Calculated properties

Measurements on Bi2Se3 (R-3m) find a volume of 28.38 Å³/atom (diffraction). At the HSE06+D3 level, Bi2Se3 (No. 166) shows a volume per atom of 27.3 Å³/atom.
At the r2SCAN+rVV10 level, Sr2NaIO6 (No. 14) shows a formation enthalpy of -2.09 eV/atom.
According to r2SCAN+rVV10, the (210) surface of Ga2SbSe (P4/mmm) (remark: perhaps lowered by a distortion) has a specific surface energy of 0.52 J/m2.
According to r2SCAN+rVV10, ScAuO2 (No. 194) (remark: with spin-orbit coupling) has an E_hull (compound itself excluded from the hull) of 43 meV per atom.
At the DFT-r2SCAN level, Pd5YP (No. 123) shows a rigidity modulus of 47 GPa and an elastic modulus (E) of 127 GPa.
At the DFT-r2SCAN level, a (100) slab of Sr16SbSi7O32 (No. 1) (remark: may be polar) shows a specific surface energy of 0.90 J/m2.
According to G0W0 with spin-orbit coupling, CdAg2SiTe2S2 (No. 5) has a theoretical electronic band gap of 1.69 eV.
At the DFT-r2SCAN level, SnAlNb6 (No. 200) shows a volume per atom of 18.0 Å³/atom.
According to DFT-HSE06, Ag2SiS3 (No. 14) has a theoretical electronic band gap of 2.53 eV.
At the DFT-HSE06 level, Ta3GdO9 (No. 15) shows a theoretical electronic band gap of 5.85 eV.
According to r2SCAN+rVV10, Cd4MgTe5 (No. 156) has a rigidity modulus of 13 GPa and an elastic modulus (E) of 35 GPa.
At the DFT-r2SCAN level, W2LiO6 (No. 71) shows a volume per atom of 11.4 Å³/atom.